compound; symmetry; case; method; remark; result; experimental value
FeCoNi3Pt3; C2/m; -; HISS; -; calculated band gap 0.00 eV; -
cubic Cs2AgFeCl6; #225; neutral Cl-site vacancy, supercell of 40 atoms; HSE06; "not the ground state; doubtful: the run may have ended in a false, metastable or unconverged electronic or spin state"; "calculated widest gap near the Fermi level 0.728 eV; calculated gap between filled and empty levels 0.000 eV; largest spin moment on one atom 4.167 μB"; undoped Cs2AgFeCl6 (Fm-3m): band gap 1.55 eV
rhombohedral Cu3Si2; #166; -; AM05; -; density of states within about 0.2 eV of the Fermi level 0.248 states/eV per atom; -
monoclinic FeBi2HfO6; #14; -; HSE06; -; "calculated gap between filled and empty levels 2.692 eV; largest spin moment on one atom 3.580 μB"; -
LaIrAl3; -; (100) film, about 9 Å thick, with In for the outermost Al; HISS+SOC; -; calculated band gap 0.00 eV; -
W; -; substitutional Re, 1/32 substitution; HSE06; -; substitution energy 0.14 eV; -
triclinic Ga3Al3PAs5; #1; -; SCAN; -; "calculated widest gap near the Fermi level 1.419 eV; calculated gap between filled and empty levels 1.419 eV"; -
hexagonal V2FePt6; #189; neutral antisite Pt on the vanadium sublattice, supercell of 27 atoms; PBEsol; "not the ground state; doubtful"; net spin moment of the cell 8.91 μB; -